SG4 predicts that TiCu7Au2 (C2/m) has an average DOS within approximately ±0.4 eV of the Fermi level of 0.467 states/eV per atom.
optPBE-vdW gives a neutral Rh-on-Te antisite (site 1 of 2) in La4RhPtTe2 (P2/m) (32-atom cell) an average DOS within approximately ±0.4 eV of the Fermi level of 0.637 states/eV per atom.
HISS gives palladium incorporated on the copper sublattice in L12-ordered Au$_{3}$Cu (dopant: Pd, 25%) an average DOS within approximately ±0.4 eV of the Fermi level of 0.231 states/eV per atom.
GFN1-xTB (tight binding) gives a F_S center (next to 1 Mo and 2 Nb) in orthorhombic NbMo2ReS8 (Pmm2) (1 in 16) (remark: doubtful: it relaxed to a cell whose proportions differ from the given one's by over 8%) an average DOS within approximately ±0.4 eV of the Fermi level of 0.469 states/eV per atom.
GGA-PBEsol predicts that nitrogen incorporated on the carbon sublattice (site 5 of 7) in Hf$_{2}$Ta$_{2}$V$_{3}$C$_{7}$ (R3m, rhombohedral) (dopant: N, 4.76%) has an average DOS within approximately ±0.4 eV of the Fermi level of 0.353 states/eV per atom.
DFT-LDA predicts that tetragonal YMn2Si2 (I4/mmm) has an average DOS within approximately ±0.4 eV of the Fermi level of 0.673 states/eV per atom, an electron spin polarization in an energy window around E$_{F}$ of -3.88 % and a largest single-site spin moment (m$_{max}$) of 1.750 μB. In experiments on it, the ordered moment is 2.4 μB (for Mn, 80 K, neutron powder diffraction).
HSE gives Si substituting for Cr in CrIr3 (Pm-3m) (1 in 8) an average DOS within approximately ±0.4 eV of the Fermi level of 0.521 states/eV per atom, an electron spin polarization in an energy window around E$_{F}$ of 36.54 % and a largest single-site spin moment (m$_{max}$) of 2.999 μB.
r2SCAN+SOC gives cadmium incorporated on the zinc sublattice (site 1 of 5) in IrZn$_{15}$ (P$\bar{6}$m2, hexagonal) (sublattice concentration 1/45) an average DOS within approximately ±0.4 eV of the Fermi level of 0.223 states/eV per atom.
GGA-PBEsol gives selenium incorporated on the oxygen sublattice (site 1 of 2) in Rh2O3(II)-type Fe$_{2}$O$_{3}$ (sublattice concentration 1/24) (remark: doubtful: the moment doesn't fit the electron count, so bands are partly filled on this k-mesh) an average DOS within approximately ±0.4 eV of the Fermi level of 0.838 states/eV per atom, an electron spin polarization in an energy window around E$_{F}$ of -38.09 %, a total magnetic moment per cell of 20.49 μB and a largest single-site spin moment (m$_{max}$) of 3.005 μB.
GGA-PBEsol gives BaIn$_{4}$Sb$_{2}$ (C2/m, monoclinic) an average DOS within approximately ±0.4 eV of the Fermi level of 0.344 states/eV per atom.
SCAN+rVV10 predicts that NiAgCu$_{2}$In$_{2}$ (P3m1, trigonal) has an average DOS within approximately ±0.4 eV of the Fermi level of 0.337 states/eV per atom.
BLYP predicts that Nb$_{6}$Mo$_{5}$Ge (C2/m, monoclinic) has an average DOS within approximately ±0.4 eV of the Fermi level of 0.652 states/eV per atom.